compound, space group, method, volume [Å³/atom], measured
AgFeMo2O8, #15, r2SCAN+U, 14.8, -
KNa2As, #59, HSEsol, 29.1, -
RuIr2Zn9, #164, r2SCAN, 13.6, -
LaCrB4, #55, r2SCAN, 11.0, -
Sm9Fe8Ge12O48, #1, r2SCAN+U, 12.6, -
Pd2Cu9Au2Zn3Sb2, #99, r2SCAN, 14.4, -
SrCaSi, #62, PBEsol, 29.2, volume 30.63 Å³/atom (diffraction)
CsSc3Zr4N8, #166, r2SCAN+rVV10, 13.0, -
Hg4Cd30Te, #12, r2SCAN+rVV10, 22.3, -
Zr3Pb2C2, #164, r2SCAN, 18.9, -
Ba2TiS4, #62, r2SCAN, 27.9, volume 27.27 Å³/atom (diffraction)
Y3As5O12, R3, HSE06, 14.8, -
HgAl4O7, C2/c, r2SCAN, 12.4, -
Cd2Zn2Te3Se, C2, HSE06+D3, 28.9, -
ordered Ba0.75Sr0.25Ag2SiS4, #16, r2SCAN+rVV10, 22.4, -
Li2SbAsO4F4, #2, r2SCAN+rVV10, 10.0, -